According to PBEsol, BaSrIrO4 in I4mm has a cell volume per atom of 14 Å³ per atom.
At the rev-vdW-DF2 level, cubic CsGeI3 shows a cell volume per atom of 42 Å³ per atom. Experimentally, CsGeI3 (R3m) has a volume of 42.79 Å³/atom (293 K, diffraction).
According to PBEsol, Ca2TeO5 in C2/c has a cell volume per atom of 13 Å³ per atom.
At the PBE level, Pb2SnNb3O9 in P4/mmm shows a cell volume per atom of 14 Å³ per atom.
According to GFN1-xTB (tight binding), GeSi4C4Sn in Imm2 has a cell volume per atom of 13 Å³ per atom.
At the PBEsol level, ordered Zn0.5Hg0.5S0.5Se0.5 in Pmm2 shows a cell volume per atom of 24 Å³ per atom.
According to PET-OMat-S (machine-learned potential), ordered ZnSe0.5Te0.5 in R3m has a cell volume per atom of 27 Å³ per atom.
According to SevenNet-l3i5 (machine-learned potential), CdAl2GeO6 in R3 has a cell volume per atom of 10 Å³ per atom.